vdW-DF2 predicts that CrMo3 (Fm-3m, #225) (at 5 GPa) has a volume of 15.4 Å³ per atom. DFT (PBEsol) gives Sr2RuFeO6 (C2/m, #12) (+1% uniaxial deformation along [100]) (remark: doubtful) a strain energy of 0.760 meV/atom and a σ_uniaxial (tensile > 0) of 1.886 GPa. r2SCAN meta-GGA predicts that IrCu3 (C2/m, #12) (ε_biax = +1% in the (001) plane) has a calculated band gap of 0.00 eV. DFT-LDA predicts that TiMo (C2/m) (remark: doubtful: it includes the strain energy of another functional's geometry) has a formation energy from the elements of -0.12 eV atom⁻¹. DFT (PBEsol) gives Al5P2As3 (I-4m2, #119) an optical transition energy (median) of 4.445 eV. DFT (PBEsol) predicts that Fe3Co2Ga3 (R3m, #160) (at 3 GPa) has a D(E) averaged from about 0.2 eV below to about 0.2 eV above EF of 0.928 states/eV per atom and a maximum local spin moment of 2.547 μB. SevenNet-0 (machine-learned potential) gives InGa3N4 (R3m, #160) a formation energy from the elements of -0.31 eV atom⁻¹. SOGGA11 gives C14H22CuN4 (P-1) (at 1 GPa) a total magnetic moment per atom of 0.02 μB per atom. r2SCAN meta-GGA gives IrSn (Cmcm, #63) a D(E) averaged from about 0.4 eV below to about 0.4 eV above EF of 0.402 states/eV per atom and an energy relative to the Cmcm phase of 0.47 meV/atom. DFT (PBEsol) predicts that PbLiSeF (P4/nmm) has a lowest zone-centre optic mode frequency (negative when imaginary) of 41.99 cm-1, an average electronic part of the relative permittivity of 6.976 and a zero-frequency electronic refractive index (directional average) of 2.641. HSE06 hybrid DFT gives Mg2Y3 (P4/mmm) (at 4.5 GPa) a D(E) averaged from about 0.2 eV below to about 0.2 eV above EF of 0.802 states/eV per atom. r²SCAN-L gives Co3PtNi2 (I41/amd, #141) (ε_biax = +2.4% in the (001) plane) a D(E) averaged from about 0.4 eV below to about 0.4 eV above EF of 0.977 states/eV per atom, a spin polarization near EF of -68.16 % and a maximum local spin moment of 1.836 μB. mBEEF gives AgCuSO4 (I-4, #82) a calculated smallest direct gap of 0.944 eV. SCAN0 predicts that LaAg3Sb2 (P-3m1, #164) (under +2.25% shear between [1-100] and [11-20]) has a calculated smallest direct gap of 1.616 eV. BEEF-vdW predicts that MnPt2 (Pnma, #62) has a D(E) averaged from about 0.4 eV below to about 0.4 eV above EF of 0.661 states/eV per atom and a maximum local spin moment of 3.630 μB. optB88-vdW predicts that carbon dioxide (P42/mnm, #136) (at 1.5 GPa) has a volume of 12.4 Å³ per atom. In experiments on CO2 (Pa-3) at ambient pressure, the volume is 14.82 Å³/atom (150 K, diffraction). vdW-DF3-opt2 gives Na2InAlSe4 (I-4, #82) a calculated smallest direct gap of 1.788 eV. GW (G₀W₀@PBE) gives hafnium(III) nitride (P63/mmc, #194) (-2.25% uniaxial deformation along [0001]) a calculated band gap of 0.00 eV. As measured, unstrained HfN (Fm-3m) has a band gap of 0 eV (a metal, no gap). SevenNet-l3i5 (machine-learned potential) predicts that Ni2CuSn (Fm-3m) (+0.75% uniaxial strain along [001]) has a strain energy of -0.054 meV/atom and a σ_uniaxial (tensile > 0) of -0.186 GPa. GFN1-xTB (tight binding) gives rock-salt GaAs (Fm-3m) a bulk elastic modulus of 68 GPa. When GaAs (zincblende, F-43m) is measured, the bulk modulus is 74.8 GPa. WC predicts that 2H-silver aluminium oxide (under +1.2% shear between [11-20] and [1-100]) has a CBM effective mass of 0.49 m_e. DFT (PBEsol) predicts that Rh4PtNi (Pm, #6) has a volume of 13.4 Å³ per atom. vdW-DF-cx predicts that La2ScAlO6 (R-3, #148) has a volume of 12.0 Å³ per atom. DFT-LDA predicts that C6H5BrN2 (P-1, #2) (remark: doubtful) has a harmonic average of the effective mass of holes over crystal directions of 3.656 m_e.